Relaxed structures from a DFT study of InGaZnO4 (R3m) with Te on 11.1% of the Ga sites (1.4×10²¹ cm⁻³); crystal with Ga and Zn in separate layers, periodic array of neutral dopants, at the undoped r2SCAN lattice

They can include metastable forms, forms that only their symmetry keeps from distorting, and reference structures, such as a clean host or a free molecule. Many lattices were held, and may come from another functional.

A doped cell (8 Ga, 9 In, 36 O, 1 Te and 9 Zn atoms), relaxed in r2SCAN on the undoped crystal's lattice:
63
Lattice="-4.966 8.6013 0 9.932 0 0 4.966 -0.9557 -8.5883" pbc="T T T"
Zn 8.318 -0.951 -8.569
O 4.945 1.027 -8.065
O 6.555 3.807 -8.074
O 8.346 6.649 -8.133
O 11.601 0.903 -8.008
O 8.267 0.965 -8.03
O 3.278 3.837 -8.046
O 9.925 3.802 -8.033
O 1.671 6.702 -8.036
O 5.029 6.701 -8.017
Ga 8.294 0.946 -6.067
Ga 11.634 0.917 -6.054
Ga 4.968 1.102 -6.059
O 3.294 1.949 -6.083
O 6.638 1.903 -6.065
O 9.972 1.861 -6.073
Ga 6.495 3.749 -6.065
Ga 3.268 3.844 -6.065
Ga 9.949 3.752 -6.067
O 8.163 4.487 -6.121
O 1.634 4.788 -6.085
O 4.922 4.772 -6.088
Te 8.594 6.504 -6.082
Ga 1.728 6.707 -6.066
Ga 5.026 6.667 -6.059
O 6.855 7.51 -6.106
O 3.377 7.635 -6.091
O 0.202 7.89 -6.119
O 1.673 0.897 -4.125
O 4.938 0.984 -4.084
O 8.27 0.955 -4.123
O -0.029 3.835 -4.123
O 3.295 3.83 -4.112
O 6.581 3.834 -4.09
O 1.642 6.704 -4.123
O 5.021 6.71 -4.127
O -1.647 6.685 -4.044
In 9.929 1.907 -3.078
In 1.638 4.783 -3.063
In 3.325 7.647 -3.07
In 3.306 1.919 -3.023
In 6.61 1.92 -3.044
In 8.257 4.744 -2.965
In 4.954 4.776 -3.036
In 0.027 7.675 -2.975
In 6.621 7.651 -2.965
O 6.656 0.007 -1.987
O 9.925 0.018 -1.992
O 8.27 2.84 -1.981
O 1.639 2.86 -2.014
O 4.96 2.872 -1.956
O -0.005 5.74 -1.983
O 3.301 5.741 -2.013
O 6.607 5.735 -1.964
O 3.321 0.002 -1.948
Zn 0.092 0.101 -0.056
Zn 1.654 2.866 -0.053
Zn 3.276 5.606 -0.075
Zn 4.982 2.834 -0.002
Zn 8.25 2.888 -0.02
Zn -0.036 5.739 -0.021
Zn 6.591 5.746 -0.001
Zn 1.69 8.591 -0.047

A doped cell (8 Ga, 9 In, 36 O, 1 Te and 9 Zn atoms), relaxed in r2SCAN on the undoped crystal's lattice:
63
Lattice="-4.966 8.6013 0 9.932 0 0 4.966 -0.9557 -8.5883" pbc="T T T"
O 8.277 6.685 -8.205
O 4.966 0.969 -8.032
O 8.277 0.964 -8.029
O 11.588 0.969 -8.032
O 3.311 3.82 -8.041
O 6.615 3.818 -8.035
O 9.938 3.818 -8.035
O 1.656 6.681 -8.039
O 4.965 6.681 -8.039
Ga 4.979 1.02 -6.056
Ga 8.277 0.958 -6.064
Ga 11.574 1.02 -6.056
O 3.311 1.919 -6.09
O 6.628 1.909 -6.067
O 9.925 1.909 -6.067
Ga 3.311 3.82 -6.066
Ga 6.574 3.779 -6.06
Ga 9.979 3.779 -6.06
O 8.277 4.623 -6.104
O 1.663 4.773 -6.086
O 4.959 4.773 -6.086
Ga 1.714 6.67 -6.059
Ga 4.907 6.67 -6.059
Te 8.277 6.679 -6.103
O 0.133 7.724 -6.101
O 3.311 7.653 -6.087
O 6.489 7.724 -6.101
O 1.671 0.945 -4.109
O 4.95 0.945 -4.109
O 8.277 0.952 -4.12
O -0.011 3.842 -4.111
O 3.311 3.817 -4.119
O 6.632 3.842 -4.111
O 1.641 6.688 -4.112
O 4.98 6.688 -4.112
O -1.655 6.683 -4.004
In 6.62 1.917 -3.062
In 9.934 1.917 -3.062
In 1.654 4.773 -3.051
In 4.967 4.773 -3.051
In 3.311 1.914 -3.03
In 3.311 7.644 -3.049
In 0.021 7.658 -2.971
In 6.601 7.658 -2.971
In 8.277 4.748 -2.946
O 3.311 0.007 -1.961
O 6.634 0.017 -1.995
O 9.92 0.017 -1.995
O 8.277 2.838 -1.974
O 1.65 2.867 -1.988
O 4.972 2.867 -1.988
O 0.013 5.731 -1.967
O 3.311 5.727 -2.012
O 6.608 5.731 -1.967
Zn 0.07 0.05 -0.063
Zn 6.551 0.05 -0.063
Zn 3.311 5.643 -0.083
Zn 3.311 0.008 -0.002
Zn 1.657 2.866 -0.032
Zn 4.964 2.866 -0.032
Zn 8.277 2.868 -0.014
Zn -0.003 5.726 -0.008
Zn 6.624 5.726 -0.008

A doped cell (8 Ga, 9 In, 36 O, 1 Te and 9 Zn atoms, net moment 1 μB), relaxed in r2SCAN on the undoped crystal's lattice:
63
Lattice="-4.966 8.6013 0 9.932 0 0 4.966 -0.9557 -8.5883" pbc="T T T"
Zn 8.273 4.765 -8.543
O 8.274 6.788 -8.207
O 6.588 3.818 -8.06
O 9.959 3.819 -8.06
O 1.68 6.647 -8.071
O 4.936 6.646 -8.072
O 4.96 0.979 -8.041
O 8.274 0.957 -8.026
O 11.587 0.979 -8.041
O 3.307 3.807 -8.045
O 8.275 4.654 -6.167
Ga 4.982 1.019 -6.064
Ga 8.275 0.958 -6.061
Ga 11.568 1.02 -6.064
O 3.309 1.946 -6.074
O 6.629 1.928 -6.066
O 9.92 1.928 -6.067
Ga 3.309 3.815 -6.061
Ga 6.624 3.819 -6.071
Ga 9.927 3.819 -6.072
O 1.665 4.753 -6.079
O 4.952 4.753 -6.079
Ga 1.758 6.624 -6.053
Ga 4.86 6.624 -6.053
Te 8.275 7.104 -6.115
O 3.309 7.645 -6.092
O 0.319 7.743 -6.102
O 6.298 7.744 -6.103
O 8.277 0.937 -4.117
O 1.668 0.955 -4.112
O 4.953 0.954 -4.112
O 0.006 3.844 -4.109
O 3.31 3.832 -4.095
O 6.613 3.844 -4.109
O 1.676 6.663 -4.077
O 4.946 6.663 -4.078
O -1.655 6.743 -4.027
In 6.621 1.925 -3.078
In 9.931 1.925 -3.078
In 3.31 1.917 -3.044
In 1.663 4.775 -3.01
In 4.957 4.775 -3.009
In 8.276 4.769 -3.043
In 3.311 7.634 -3.008
In 0.025 7.66 -2.987
In 6.597 7.661 -2.988
O 3.311 0.023 -1.971
O 6.622 0.031 -1.997
O 9.933 0.031 -1.998
O 1.649 2.855 -1.983
O 4.971 2.856 -1.983
O 8.276 2.859 -2.003
O -0.011 5.731 -1.993
O 6.631 5.732 -1.994
O 3.31 5.731 -1.934
Zn 0.111 0.052 -0.059
Zn 6.505 0.053 -0.059
Zn 3.308 0.002 -0.012
Zn 1.66 2.877 -0.019
Zn 4.956 2.877 -0.02
Zn 8.274 2.866 -0.038
Zn -0.02 5.707 -0.035
Zn 6.635 5.707 -0.036

A doped cell at another concentration (Ga3In4Zn4TeO16, net moment 0.9 μB), relaxed in r2SCAN on the undoped crystal's lattice:
{"group": "R3m", "cell": {"a": 6.621, "c": 25.765}, "sites": [["Ga", "9b", 0.0063, 0.5031, 0.0673], ["In", "3a", 0, 0, 0.28], ["In", "9b", 0.0043, 0.5021, 0.2846], ["O", "3a", 0, 0, 0.1589], ["O", "3a", 0, 0, 0.4031], ["O", "3a", 0, 0, 0.5764], ["O", "3a", 0, 0, 0.9927], ["O", "9b", 0.0016, 0.5008, 0.1449], ["O", "9b", 0.0092, 0.5046, 0.9907], ["O", "9b", 0.0107, 0.5053, 0.5776], ["O", "9b", 0.0351, 0.5176, 0.3991], ["Te", "3a", 0, 0, 0.0722], ["Zn", "3a", 0, 0, 0.5003], ["Zn", "9b", 0.0135, 0.5068, 0.5025]]}

A doped cell at another concentration (3 Ga, 4 In, 16 O, 1 Te and 4 Zn atoms), relaxed in r2SCAN on the undoped crystal's lattice:
28
Lattice="-3.3106 5.7342 0 6.6213 0 0 0 -3.8228 -8.5883" pbc="T T T"
Zn 1.733 -0.952 -8.587
Zn 3.346 1.842 -8.587
Zn -1.533 -1.027 -8.527
O 3.388 -1.9 -8.068
O -1.627 0.883 -8.068
O 1.539 1.023 -8.145
O 0.131 -1.987 -8.022
Ga 0.294 -2.081 -6.07
Ga 3.382 -1.861 -6.052
O 5.099 -1.033 -6.093
O 1.789 -0.674 -6.108
Ga -1.664 0.869 -6.052
Te 1.27 1.178 -6.086
O 3.134 1.655 -6.108
O -1.332 2.68 -6.072
O 5.019 0.901 -4.07
O 1.593 0.992 -4.057
O -3.214 3.767 -4.136
O 0.074 3.804 -4.07
In 5.028 -0.991 -3.067
In 1.696 -0.997 -3.04
In 3.367 1.897 -3.04
In 0.005 1.909 -2.912
O 0.041 -0.056 -1.963
O 3.312 -0.001 -2.039
O 1.724 2.86 -1.963
O -1.624 2.849 -1.933
Zn 3.162 0.086 -0.12

A doped cell at another concentration (3 Ga, 4 In, 16 O, 1 Te and 4 Zn atoms, net moment 0.9 μB), relaxed in r2SCAN on the undoped crystal's lattice:
28
Lattice="-3.3106 5.7342 0 6.6213 0 0 0 -3.8228 -8.5883" pbc="T T T"
Zn -1.6 -0.989 -8.532
O 1.478 1.058 -8.153
O 3.323 -1.867 -8.071
O -1.688 0.922 -8.071
O 0.064 -1.949 -8.026
Ga 0.234 -2.047 -6.077
Ga 3.308 -1.809 -6.058
O 5.023 -0.989 -6.103
O 1.725 -0.635 -6.119
Ga -1.747 0.907 -6.058
Te 1.204 1.216 -6.094
O 3.067 1.691 -6.119
O -1.39 2.714 -6.074
O 4.958 0.936 -4.079
O 1.53 1.028 -4.062
O 0.013 3.838 -4.079
O 3.343 3.804 -4.146
In 4.965 -0.956 -3.074
In 1.633 -0.961 -3.048
In 3.303 1.933 -3.047
In -0.059 1.945 -2.918
O -0.022 -0.021 -1.969
O 3.251 0.034 -2.046
O 1.661 2.897 -1.969
O -1.689 2.886 -1.939
Zn 3.102 0.12 -0.129
Zn 1.667 2.907 -0.006
Zn 3.284 5.703 -0.007

A doped cell (8 Ga, 9 In, 36 O, 1 Te and 9 Zn atoms), relaxed in r2SCAN on the undoped crystal's lattice:
63
Lattice="-4.966 8.6013 0 9.932 0 0 4.966 -0.9557 -8.5883" pbc="T T T"
Zn 4.974 4.733 -8.577
Zn 6.69 1.869 -8.528
Zn 3.257 7.599 -8.539
O 11.636 1.013 -8.066
O 9.891 3.91 -8.082
O 4.955 6.631 -8.069
O 1.544 6.674 -8.086
O 8.149 6.761 -8.096
O 4.987 0.936 -8.013
O 8.365 0.921 -8.032
O 3.298 3.813 -8.049
O 6.657 3.815 -8.016
O 10.32 -0.22 -6.084
Ga 8.561 0.802 -6.083
Ga 4.999 0.969 -6.059
Ga 11.557 1.109 -6.056
O 3.34 1.935 -6.075
O 6.687 1.871 -6.094
O 9.964 2.161 -6.081
Ga 3.311 3.814 -6.056
Ga 6.631 3.784 -6.067
Ga 9.924 3.96 -6.065
O 4.954 4.735 -6.088
O 1.67 4.772 -6.094
O 8.3 4.936 -6.097
Ga 1.527 6.631 -6.064
Ga 4.824 6.644 -6.064
Te 7.871 6.921 -6.072
O 3.108 7.501 -6.104
O -0.129 7.554 -6.1
O 8.33 0.931 -4.153
O 4.965 0.924 -4.123
O 1.715 0.974 -4.069
O 3.29 3.826 -4.09
O 6.658 3.835 -4.137
O -0.024 3.905 -4.08
O 4.979 6.634 -4.09
O -1.715 6.724 -4.069
O 1.557 6.675 -4.087
In 6.65 1.904 -3.129
In 9.95 1.936 -3.083
In 3.285 7.633 -3.117
In 3.324 1.92 -2.999
In 1.639 4.779 -3.003
In 4.962 4.764 -3.043
In 8.269 4.768 -2.977
In -0.014 7.654 -2.975
In 6.564 7.676 -2.938
O 6.625 0.029 -2.022
O 9.868 0.019 -1.998
O 8.284 2.837 -2.005
O 5.005 2.863 -1.996
O 6.618 5.727 -1.983
O 3.292 5.761 -2.001
O 3.301 -0.006 -1.939
O 1.651 2.87 -1.934
O -0.028 5.743 -1.95
Zn 9.885 0.024 -0.054
Zn 6.429 0.129 -0.098
Zn 3.281 5.757 -0.061
Zn -1.611 2.868 -0.037
Zn 4.994 2.936 -0.001
Zn 6.623 5.725 -0.019
